Simulation summary

GGA-PBE run on HfTiSi2 (Pmn21), (010) surface, 6.6 Å film finished: density of states within about 0.2 eV of the Fermi level = 0.508 states/eV per atom
SevenNet-0 (machine-learned potential) run on Sc2GaN3 (P-3m1), (10-10) surface plane, 8.1 Å slab finished: surface energy = 2.30 J/m2
r2SCAN+rVV10 run on magnesium tin nitride (R3m), (11-20) surface plane, 3.4 Å slab finished: calculated smallest direct gap = 1.608 eV [expt.: bulk MgSnN2 (alloy, Fm-3m): band gap = 2.3 eV]
r²SCAN run on RuRhCoAl3 (Amm2), (010) surface plane, 4.1 Å slab finished: density of states within about 0.2 eV of the Fermi level = 0.877 states/eV per atom
r²SCAN run on LiAgF2 (I-42d) (remark: doubtful: it includes the strain energy of another functional's geometry) finished: formation energy = -2.11 eV/atom
RPBE run on Sc2In2AlGaN6 (Pmm2), mercury on the indium site (site 2 of 2), site fraction 1/4 (remark: doubtful: the moment doesn't fit the electron count, so bands are partly filled on this k-mesh) finished: calculated widest gap near the Fermi level = 0.911 eV, calculated gap between filled and empty levels = 0.000 eV
PET-OMat-S (machine-learned potential) run on Li2HfVO4 (P4/mmm) finished: shear modulus (Hill average) = 101.4 GPa, Young's modulus (Hill average) = 254.3 GPa, elastic constant C11 = 347.6 GPa, elastic constant C12 = 74.48 GPa, elastic constant C13 = 60.33 GPa, elastic constant C33 = 478.9 GPa
RPBE run on ZnHgTe2 (P-4m2) finished: shear modulus (Hill average) = 16.78 GPa, Young's modulus (Hill average) = 43.73 GPa, energy of mixing from HgTe and ZnTe in the F-43m structure = 8.190 meV/atom, Poisson's ratio (Hill average) = 0.303, longitudinal speed of sound in a polycrystal = 3.096 km/s, transverse speed of sound in a polycrystal = 1.645 km/s
r²SCAN run on Mo2SSe2Te (P3m1) finished: calculated widest gap near the Fermi level = 0.493 eV, calculated gap between filled and empty levels = 0.493 eV
GGA-PBEsol run on CuBiOTe (P4/nmm), (100) surface plane, 4.0 Å slab finished: surface energy = 0.39 J/m2
GGA-PBEsol run on CdSiH6 (R-3), gallium on the silicon site, site fraction 1/4 (remark: doubtful: it includes the strain energy of another functional's geometry) finished: substitution energy = 1.14 eV
r²SCAN run on GaAl2SbAs2 (F222) finished: electron effective mass = 0.09 m_e